DFT results

Formula, Symmetry, Functional, Result, experiment
monoclinic Li9Cr2F15, "Cm, no. 8", "derived from harmonic phonons (r2SCAN+U, with PBEsol+U's Born charges)", harmonic CV per unit volume at 298 K from r2SCAN with a Hubbard U correction 3.51 MJ/(m³·K), -
rutile-type osmium dioxide, -, rev-vdW-DF2, volume 10.7 Å³ per atom, volume = 10.75 Å³/atom (diffraction)